formula  symmetry  case  theory  remark  result  experiment
Al3Fe3Mn2  Pmmm  -  MACE-MPA-0 (machine-learned potential)  doubtful: it relaxed to a cell whose proportions differ from the given one's by over 8%  G_VRH 58.21 GPa; VRH Young's modulus 150.0 GPa; Poisson's ratio from the Hill-averaged bulk and shear moduli 0.288; vL (polycrystal) 5.718 km/s; transverse elastic wave velocity in the polycrystal 3.119 km/s; θD from elastic constants 447.1 K  -
La2Y3PdPt  P-1  -  HSE06 hybrid DFT  -  theoretical energy band gap 0.0 eV  -
SrPdBi2O6  R3  -  DFT (PBEsol)  without LO-TO splitting  top zone-centre optical mode 604 cm-1  -
MoCrGaC  P-3m1  -  DFT (PBEsol)  -  formation energy per atom -0.2 eV per atom  -
AgPdK5O2  P4/mmm  +2% [001] uniaxial strain  DFT (PBEsol)  -  E_strain 1.919 meV atom⁻¹; axial stress under uniaxial loading (tensile positive) 1.121 GPa  -
Ga3Al2P4Sb  R3m  -2.25% biaxial strain in the (11-20) plane  DFT (PBEsol)  -  reflectance (589 nm) 36.14 %; real refractive index (589 nm) 3.994; absorption index k at 589 nm 0.279; real refractive index (193 nm) 1.188; absorption index k at 193 nm 2.737  -
Y5ZrZn6  Immm  -  PET-MAD-S 1.6 (machine-learned potential)  -  G_VRH 29.66 GPa; VRH Young's modulus 77.45 GPa; Poisson's ratio from the Hill-averaged bulk and shear moduli 0.306; vL (polycrystal) 4.252 km/s; transverse elastic wave velocity in the polycrystal 2.249 km/s; θD from elastic constants 267.5 K  -
Al2CuCoAg2Ti2  P-4m2  -  r2SCAN meta-GGA  doubtful  formation energy per atom -0.2 eV per atom  -
La2OSeF2  R-3m  at p = 8 GPa  DFT (PBEsol)  -  theoretical smallest direct gap 2.977 eV  -
Mg4CdSnS6  P2/m  on the lattice of Mg4CdZnS6  HSE06 hybrid DFT  -  theoretical energy band gap 1.1 eV  -
Bi6Y5La  C2/m  -  r2SCAN meta-GGA  -  formation energy per atom -1.2 eV per atom  -
Rh2LaO6  P-31m  (10-10) plane strained biaxially by +1.2%  r2SCAN meta-GGA  -  c 5.199 Å; calculated density 6.034 g cm⁻³; mean NN distance 2.019 Å; minimum first-shell distance around La 2.437 Å; largest La–ligand distance in the first coordination shell 2.455 Å; relative change in the (10-10) interplanar spacing -1.290 %  -
Mo3WTa4  Fmmm  -  MACE-MPA-0 (machine-learned potential)  -  volume per atom 17 Å^3/atom  -
CB4Cl6O  R3m  at p = 2 GPa  HSE06+D3  -  volume change -15.98 %  -
CCl3F3Si  C2/m  at 1.5 GPa  r²SCAN+rVV10  -  volume per atom 18 Å^3/atom  CCl3F3Si (C2/m) at ambient pressure: volume = 21.24 Å³/atom (diffraction)
Sn2AgSe3  C2/m  Immm ordered phase  DFT (PBEsol)  -  volume per atom 24 Å^3/atom  -
ZrBaN2  R-3m  -  DFT (PBEsol)  -  volume per atom 15 Å^3/atom  -
Ni2Ta3  I4/mmm  -  HSE06 hybrid DFT  -  DOS within ~0.2 eV of EF 0.570 states/eV per atom  -
FeRu2V3  P4/mmm  at p = 12 GPa  DFT (PBEsol)  -  DOS within ~0.2 eV of EF 1.265 states/eV per atom; DOS spin polarization near EF 21.46 %; max. atomic spin moment ms 1.155 μB  -
MoFeGa  Imm2  spins 120° spiral  optB86b-vdW  -  total magnetic moment per atom 0.0 μB per atom  -
Al3Ga3In2As8  P3m1  -2.4% biaxial strain in (10-10), no Poisson relaxation  HSE06 hybrid DFT  -  theoretical energy band gap 1.2 eV  -
Ti7InN2  Fm-3m  -  HSE06 hybrid DFT  -  volume per atom 14 Å^3/atom  -
ZnS  P6_3mc  -  r2SCAN meta-GGA  -  length of lattice vector a 3.810 Å; c 43.55 Å; calculated density 4.138 g cm⁻³; mean NN distance 2.333 Å; minimum first-shell distance around Zn 2.332 Å; largest Zn–ligand distance in the first coordination shell 2.338 Å  ZnS (phase not stated): density = 4 g/cm³ (pigment)
Ti2Se3  R-3m  +2% [11-20] uniaxial strain  HISS  -  theoretical energy band gap 0.0 eV  -
TiSi  Cmmm  -  r2SCAN meta-GGA  -  transverse elastic wave velocity in the polycrystal 3.468 km/s; θD from elastic constants 475.5 K  -
AlGaY2N4  C2/m  -0.5% [010] uniaxial strain  HSE06 hybrid DFT  -  length of lattice vector a 10.39 Å; unit-cell edge length b 3.220 Å; c 5.613 Å; calculated density 5.937 g cm⁻³; mean NN distance 2.210 Å; minimum first-shell distance around N 2.159 Å  -
W2NbS3Se3  P3m1  -  r²SCAN+D3(BJ)  -  DOS within ~0.2 eV of EF 0.301 states/eV per atom  -
OsMnBaO6  P312  (0001) plane strained biaxially by -1.5%  SevenNet-0 (machine-learned potential)  -  volume per atom 15 Å^3/atom  -
In6NSb2PAs2  Cm  (001) plane strained biaxially by +1.2%  DFT (PBEsol)  -  DOS within ~0.4 eV of EF 0.151 states/eV per atom; E_strain 1.858 meV atom⁻¹; average in-plane stress (tensile positive) 0.905 GPa  -
ZnPdY2O6  R-3  -  MACE-MPA-0 (machine-learned potential)  -  formation energy per atom -2.3 eV per atom  -
Ti  Fm-3m  -  vdW-DF-cx  -  DOS within ~0.2 eV of EF 1.657 states/eV per atom; average vF 3.530 10⁵ m/s; G_VRH 38.24 GPa; VRH Young's modulus 103.5 GPa; elastic stiffness constant C11 141.9 GPa; elastic stiffness constant C12 106.5 GPa  Ti (P63/mmc): shear modulus = 43.8 GPa (293 K, isotropic aggregate); Ti (hcp, P63/mmc): Young's modulus = 116 GPa
RbCs3S2  P-4m2  -  r²SCAN+rVV10  -  hole effective mass (harmonic mean over directions) 2.096 m_e  -